DFT results

crystal & symmetry & method & remark & enthalpy of formation [eV per atom] & lab value \\
\hline
MoSiC2 & P6_3mc, #186 & PBE & - & 0.3 & - \\
tetragonal HfO2 & - & PBE+rVV10L & doubtful: it includes the strain energy of another functional's geometry & -3.6 & HfO2 (phase not stated): formation enthalpy = -1113.7 kJ/mol \\
Co3Ni3Sn4Te2S2 & Cm, #8 & SevenNet-l3i5 (machine-learned potential) & doubtful: it relaxed to a cell whose proportions differ from the given one's by over 8% & -0.3 & - \\
InAg3 & I4/mmm, #139 & PET-OMat-S (machine-learned potential) & - & -0.1 & - \\
zinc-blende BP & F-43m & PBE & - & -0.4 & formation enthalpy = -115 kJ/mol, or -0.598 eV per atom (give or take 0.024, from β-rhombohedral boron and white phosphorus, at 298 K, by fluorine combustion calorimetry) \\
SnGeO4 & P2 & WC & doubtful: it includes the strain energy of another functional's geometry & -1.5 & - \\
ScAg2 & I4/mmm, #139 & PBE & - & -0.3 & - \\
Th3B2C3 & P2/m, #10 & SevenNet-l3i5 (machine-learned potential) & - & -0.5 & - \\